Computed values

As measured, unstrained Cr2N (P-31m) has a volume of 9.97 Å³/atom (diffraction). Within PBEsol, β-chromium heminitride in P-31m, trigonal ((0001) biaxial strain, ε = +0.75%) is found to have a volume of 9.4 Å³ per atom.